First-principles data

HfZrO4 (P4/mmm), on the lattice of HfTiO4 by GGA-PBEsol -> calculated band gap 3.54 eV
3C-carborundum (No. 216) by WC -> calculated band gap 1.51 eV; vs observed: band gap = 2.2 eV (3C, bulk)
Si2CGe (No. 115), +2% biaxial (001) strain at constant perpendicular cell length by PET-OMAD-S (machine-learned potential) -> lowest optical phonon at the zone centre (negative if imaginary) 174.4 cm⁻¹
FeNiB2 (P21/m), +1.5% uniaxial strain along [100] by rVV10 -> density of states within about 0.2 eV of the Fermi level 0.384 states/eV per atom
Al6P5N (No. 157), ε_biax = -1.2% in the (0001) plane by GGA-PBEsol -> volume 18.0 Å³/atom
neodymium oxide bromide (No. 67), +1.5% strain along [100], no Poisson relaxation by GGA-PBEsol -> largest spin moment on one atom 2.833 μB, energy relative to the unstrained cell 1.789 meV/atom, uniaxial stress, positive in tension 2.149 GPa
MoSSe, nanosheet, uniaxial ΔL/L0 = -0.75% along the in-plane direction orthogonal to a shortest lattice vector by r2SCAN+rVV10 -> calculated smallest direct gap 1.851 eV
LiBaAs (No. 187), ε_biax = +1.2% in the (0001) plane by GGA-PBEsol (remark: without LO-TO splitting) -> highest zone-center phonon frequency 343 cm-1
NaBiSeTe (No. 160) by GW (G0W0@PBE) -> calculated smallest direct gap 1.990 eV
trigonal elemental selenium (No. 154) by DFT-LDA (remark: doubtful: it relaxed to a cell whose proportions differ from the given one's by over 8%) -> elastic constant C33 116.7 GPa, elastic constant C44 49.32 GPa, Poisson's ratio (Hill average) 0.226; vs observed: C33 = 74.1 GPa, C44 = 18.3 GPa (single crystal), Poisson's ratio = 0.27
trigermanium tetranitride (No. 220) by GGA-PBE (remark: doubtful) -> hole mass (harmonic mean over directions) 1.574 m_e
ordered W0.5Mo0.5Se2 (No. 187), ε_biax = -1.2% in the (0001) plane by r2SCANh -> calculated band gap 1.38 eV; vs observed: W0.5Mo0.5Se2 (monolayer, P63/mmc): optical gap = 1.65 eV (monolayer, 12 K, photoluminescence)